First-principles data

Crystal & Space group & Method & Remark & Result & expt. \\
\hline
antifluorite magnesium plumbide & - & optB88-vdW & - & bulk elastic modulus 36 GPa & bulk modulus = 38.6 GPa \\
calcium iridate (CaIrO3) & Cmcm & HSE06 & in its own antiferromagnetic order & net magnetic moment μ 0.00 μB per atom & saturation moment per atom = 0.008 μB (polycrystal, 5 K, SQUID magnetometry) \\